Crystal; Symmetry; System; Method; Remark; top zone-centre optical mode [cm^-1]; measured
LiAgCl2; R-3m; -; PBE+D3; without LO-TO splitting; 317; -
B32 lithium aluminide; -; -1% (111) biaxial strain; PBEsol; without LO-TO splitting; 384; -
Bi₂Ga₂Al₂Se₉; Pbam, #55; -; MACE-MPA-0 (machine-learned potential); without LO-TO splitting; 302; -
ordered TiSi₀.₅Ge₀.₅; P2/m, #10; ε_[100] = -2.4%, uniaxial; PET-OMat-S (machine-learned potential); without LO-TO splitting; 354; -
SnGeSi6; P-42m; +2.25% uniaxial strain along [110]; PBE; without LO-TO splitting; 456; -
ordered BaZr₀.₅Ti₀.₅O₃; P4/mmm, #123; -; SevenNet-l3i5 (machine-learned potential); without LO-TO splitting; 668; -
Ge3SiO8; C2; +1.6% biaxial strain in the (010) plane, other dimensions held; PBE; without LO-TO splitting; 1032; -
magnesium phosphide (Mg₃P₂); Pn3̄m, #224; -; PBEsol; without LO-TO splitting; 383; -
zinc metatitanate (ZnTiO₃); Pna2₁, #33; +3% (001) biaxial strain; r2SCAN; without LO-TO splitting; 769; -
Na₃CuCl₄; P4̄3m, #215; in the unit cell of Na₃CuBr₄; PBE; without LO-TO splitting; 163; -
zinc-blende HgSe; F-43m; at 1 GPa; r2SCAN; without LO-TO splitting; 121; HgSe (F-43m) at ambient pressure: highest zone-centre phonon 133 cm⁻¹ (90 K, Raman scattering)
zinc-blende ZnS; -; -; PBEsol+D3; without LO-TO splitting; 293; highest zone-centre phonon 278 cm⁻¹ (at 16 K, by Raman scattering)
PdNi3Ge2Si2; Pm; -; PET-OMat-S (machine-learned potential); without LO-TO splitting; 352; -
Al₃As₂P; P3m1, #156; -; PBE+D3; without LO-TO splitting; 428; -
molybdenum diselenide (MoSe₂); -; nanosheet, biaxial in-plane strain ε = -1.5%; Stillinger-Weber (force field); without LO-TO splitting; 402; -
RbYS₂; R3̄m, #166; +2% (112̄0) biaxial strain; PBE; without LO-TO splitting; 256; -
Ba2RuTaO6; P4/mmm; -; MACE-MPA-0 (machine-learned potential); without LO-TO splitting; 615; -
β-HGaO2; Pmn21; -; r2SCAN; without LO-TO splitting; 2807; -
RhAl₃; Pm3̄m, #221; -; PBE; without LO-TO splitting; 348; -
ordered Cd₀.₅Zn₀.₅O; P4/mmm, #123; -; MACE-MPA-0 (machine-learned potential); without LO-TO splitting; 452; -
YSc4InN6; Cm; -; PBEsol; without LO-TO splitting; 639; -
H₂FeO₂; -; nanosheet, biaxial in-plane strain ε = +0.5%; LDA; without LO-TO splitting; 3580; -
SnSi7; P-43m; +1.5% uniaxial strain along [110], other dimensions held; GFN1-xTB (tight binding); without LO-TO splitting; 431; -
KCuIn; F4̄3m, #216; -; SevenNet-0 (machine-learned potential); without LO-TO splitting; 137; -
selenium (Se); P3₁21, #152; ε_[0001] = +2%, uniaxial; optB88-vdW; without LO-TO splitting; 190; unstrained Se (trigonal, P3121): highest zone-centre phonon 237 cm⁻¹ (A1 Raman)
ordered Hf₀.₅Zr₀.₅O₂; P4̄m2, #115; +1% (001) biaxial strain; PBEsol; without LO-TO splitting; 646; -
Pb₂SnTiO₆; R3m, #160; -1% (0001) biaxial strain; PBE; without LO-TO splitting; 756; -
RhCuAl2; P4/mmm; +2% biaxial strain in the (001) plane; PET-OMAD-S (machine-learned potential); without LO-TO splitting; 369; -
MgCoO₂; P3m1, #156; -; rigid-ion Morse (force field); "not the ground state; without LO-TO splitting"; 679; -
NiB; P63/mmc; +3% biaxial strain in the (0001) plane; PET-OMat-S (machine-learned potential); without LO-TO splitting; 1229; -
Ga2AlP3; P3m1; on the lattice of Ga2AlAs3; PET-OMat-S (machine-learned potential); without LO-TO splitting; 373; -
SmFe2Pb2; I4/mmm; -; SevenNet-0 (machine-learned potential); without LO-TO splitting; 244; -